Computed values

Formula; Symmetry; System; Functional; Remark; Result; observed
orthorhombic BaP2O4H4; Ccce, #68; +0.5% uniaxial strain along [001]; rev-vdW-DF2; -; calculated smallest direct gap 5.139 eV; -
orthorhombic RuW3Ni2Cu2Al8; Fmmm, #69; -; PBEsol; -; "density of states within about 0.4 eV of the Fermi energy 0.506 states/eV per atom; shear modulus (VRH average) 63.02 GPa; Young's modulus E in the Hill approximation 168.3 GPa; VRH Poisson's ratio 0.335; longitudinal sound velocity vl (polycrystalline) 5.456 km/s; speed of sound (shear waves, polycrystal) 2.717 km/s"; -
Ag; Fm-3m; +0.75% biaxial strain in the (111) plane; MS-PBEl; doubtful: the k-mesh, or the interpolation on it, may be too coarse; "energy relative to the unstrained structure 0.881 meV atom⁻¹; mean in-plane stress (negative in compression) 1.244 GPa"; -
rhombohedral RuZrNbN2; R3m, #160; -; BEEF-vdW; -; density of states within about 0.2 eV of the Fermi energy 0.566 states/eV per atom; -
monoclinic TaTi3P4; C2, #5; at 12 GPa; r2SCAN; -; "lattice parameter a 4.590 Å; unit-cell parameter b 11.09 Å; unit-cell edge length c 4.588 Å; theoretical density 6.378 g/cm^3; mean nearest-neighbour distance 2.443 Å; minimum first-shell distance around P 2.438 Å"; -
trigonal RbRaF6; P3, #143; -; r2SCAN; doubtful: the cells may differ in a second way, such as a distortion that only some of them made, so their differences needn't come from the stated change; density of states within about 0.4 eV of the Fermi energy 0.374 states/eV per atom; -
monoclinic Y2SnTe4; Cm, #8; at 2 GPa; GLLB-SC; -; hole eff. mass (directional harmonic avg.) 0.609 mₑ; -
monoclinic C6H6N2OTe2; P21, #4; -; r2SCAN+D3(BJ); -; calculated smallest direct gap 0.774 eV; -
orthorhombic In5PAs4; Imm2, #44; -; optB88-vdW; without LO-TO splitting; maximum zone-center phonon frequency (no LO-TO splitting) 294 cm^-1; -
triclinic C10H8Cl2CuI2N2; P-1, #2; -; rVV10; -; average volume per atom 13.4 Å^3/atom; volume = 13.66 Å³/atom (120 K, diffraction)
trigonal Zr3TiAs4; P3m1, #156; at 7.5 GPa; r2SCAN; -; density of states within about 0.2 eV of the Fermi energy 0.322 states/eV per atom; -
pyrite-type GeN2; Pa-3; -; TASK; -; median photon energy hν for optical transitions 9.636 eV; -